| formula | space group | theory | result | experiment |
|---|---|---|---|---|
| Ca2InVO6 | P2_1/c | r2SCAN | energy above hull 89 meV/atom; cohesive energy 5.54 eV/atom; density 4.86 g/cm³ | - |
| LiTlBaCl4 | P21/m | r2SCAN+rVV10 | mean Bader charge (Li) 0.89 e; mean Bader charge (Tl) 0.77 e; mean Bader charge (Ba) 1.60 e; mean Bader charge (Cl) -0.81 e | - |
| NbNiPd2 | Pmmn | r2SCAN | interband ε2 (3 eV) 28; interband ε2 (5 eV) 9.9 | - |
| NaTl2AsCl6 | R-3 | r2SCAN+rVV10 | quadrupole coupling size (Cl) 24.2 MHz; highest NQR line (Cl) 12.1 MHz | - |
| Sc3HfSb4 | Cmmm | r2SCAN+rVV10 | interband ε2 (0.5 eV) 8.9; interband ε2 (0.75 eV) 11; interband ε2 (1 eV) 10; interband ε2 (1.25 eV) 11; interband ε2 (1.5 eV) 12; interband ε2 (2 eV) 14 | - |
| CuIn2GeO6 | P1 | HSE06 | computed band gap 3.10 eV | - |
| Cs2PbNp3S8 | R3m | r2SCAN+rVV10 | nearest neighbours (Np–S) 2.62 Å; nearest neighbours (Pb–S) 2.69 Å; nearest neighbours (Cs–S) 3.31 Å | - |
| Sr2Cu2HfS5 | C2/m | r2SCAN | electron density of states mass 0.70 m_e; effective density of conduction states at 300 K 1.5e+19 per cm³; distance to the next conduction band 1.54 eV; hole mass 0.83 m_e; hole density of states mass 0.95 m_e; effective density of valence states at 300 K 2.3e+19 per cm³ | - |
| CaAl2SiO6 | P2_1/c | r2SCAN | mean Bader basin volume (Ca) 11.3 Å³; mean Bader basin volume (Al) 3.4 Å³; mean Bader basin volume (Si) 2.8 Å³; mean Bader basin volume (O) 14.2 Å³ | - |
| La5As4Se | C2/m | r2SCAN+rVV10 | resistivity times mean free path along worst axis 41.5 ×10⁻¹⁶ Ω m² | - |
| NaAgCeCl6 | P-31c | r2SCAN+rVV10 | band centre from the valence band top (filled shells, Cl 3p) -2.28 eV | - |
| MgRh2Ge | P4/mmm | r2SCAN | colour CIELAB (L*) 76; colour CIELAB (a*) -1; colour CIELAB (b*) -2; colour CIELAB (C*) 3 | - |
| Ti6PtAs2 | P-62m | r2SCAN | mean Bader basin volume (Ti) 11.9 Å³; mean Bader basin volume (Pt) 26.7 Å³; mean Bader basin volume (As) 24.1 Å³ | - |
| Sr2CrSnO6 | C2/m | r2SCAN+U | nearest neighbours (Cr–O) 1.90 Å; nearest neighbours (Sn–O) 2.03 Å; nearest neighbours (Sr–O) 2.52 Å | - |
| LuTiF6 | Immm | r2SCAN+U shifted to the HSE06 gap | onset of direct absorption at 1 per μm 3.36 eV; computed onset above band gap 0.24 eV; onset of direct absorption at 10 per μm 7.01 eV; direct absorption at 589 nm 0.00 per μm; efficiency of an ideal solar cell 0.5 μm thick by direct absorption 0.5 % | - |
| LaYAs2 | R-3m | r2SCAN+rVV10 | electrons per atom (filled shells, As 4p) 4.0; band centre from the Fermi level (filled shells, As 4p) -1.90 eV | - |
| LiCdAsS4 | I-4 | r2SCAN+rVV10 | nearest neighbours (As–S) 2.17 Å; nearest neighbours (Li–S) 2.41 Å; nearest neighbours (Cd–S) 2.54 Å | - |
| MgIrSn | F-43m | r2SCAN | mean Bader basin volume (Mg) 6.1 Å³; mean Bader basin volume (Ir) 31.5 Å³; mean Bader basin volume (Sn) 23.0 Å³ | - |
| MnAg2Au | I-4m2 | r2SCAN | formation energy -0.10 eV per atom | - |
| YAg3Ti4O12 | Im-3 | HSE06 | computed band gap 0.00 eV | - |
| Ti4Fe5Al | P4/mmm | r2SCAN | resistivity times mean free path along worst axis 50.4 ×10⁻¹⁶ Ω m² | - |
| Ba3Ag2Ga9 | Immm | r2SCAN | states at the Fermi level 0.30 per eV per atom | - |
| La6BiSb2As3 | C2/m | r2SCAN+rVV10 | nearest neighbours (La–As) 3.10 Å; nearest neighbours (La–Sb) 3.24 Å; nearest neighbours (La–Bi) 3.27 Å | - |
| Ba5Ni2 | C2/c | r2SCAN | field gradient Vzz (Ni) -4.07 ×10²¹ V/m²; field gradient's asymmetry (Ni) 0.50; quadrupole coupling size (Ni) 16.0 MHz; highest NQR line (Ni) 8.30 MHz | - |
| MgTi11O20 | Cm | r2SCAN+U | energy above hull 0.0 meV/atom; density 3.84 g/cm³ | - |
| Mg2PaN3 | Immm | r2SCAN | nearest neighbours (Mg–N) 2.26 Å; nearest neighbours (Pa–N) 2.26 Å | - |
| Ti3Ta2Nb2 | C2/m | r2SCAN | reflectance (450 nm) 48 %; reflectance (550 nm) 46 %; reflectance (633 nm) 54 %; reflectance (650 nm) 57 % | - |
| Ba7Ge3N2 | Cmmm | r2SCAN | permittivity at 633 nm (ε1) 8.2; permittivity at 633 nm (ε2) 13 | - |
| ZnV3O8 | P2_1/m | r2SCAN+U | field gradient Vzz (Zn) -8.48 ×10²¹ V/m²; field gradient's asymmetry (Zn) 0.56; quadrupole coupling size (Zn) 25.0 MHz; highest NQR line (Zn) 7.12 MHz | - |
| Cr3S4 | Fd-3m | r2SCAN | volume 18.2 Å³ per atom | Cr3S4 (C2/m): volume 15.71 Å³/atom (diffraction) |
| SrIrGaSn | R3m | r2SCAN | electrons per atom (filled shells, Sn 5s) 1.5; band centre from the Fermi level (filled shells, Sn 5s) -7.43 eV; electrons per atom (filled shells, Sn 5p) 2.8; band centre from the Fermi level (filled shells, Sn 5p) -2.91 eV | - |
| La2PtZn3 | Pmm2 | r2SCAN | colour CIELAB (L*) 81; colour CIELAB (a*) 3; colour CIELAB (b*) 8; colour CIELAB (C*) 9 | - |